* PdRhMo6 [Pm-3, No. 200]: r²SCAN bulk elastic modulus 269 GPa
* RhCu2Al4 [Cmmm]: HSEsol bulk elastic modulus 142 GPa
* CuLi3Cl4 [R3m, No. 160]: GGA-PBEsol bulk elastic modulus 33 GPa
* SrCuSn [P63/mmc]: r²SCAN bulk elastic modulus 49 GPa
* HgAg2GeSe2Te2 [P1, No. 1]: PET-OMAD-S (machine-learned potential) bulk elastic modulus 24 GPa
* ZnMgNa2F6 [R3, No. 146]: SevenNet-0 (machine-learned potential) bulk elastic modulus 61 GPa
* Ni: GGA-PBEsol bulk elastic modulus 227 GPa [measured: bulk modulus 186 GPa]
* CdLi2SiTe4 [I-42m]: PET-OMat-S (machine-learned potential) bulk elastic modulus 26 GPa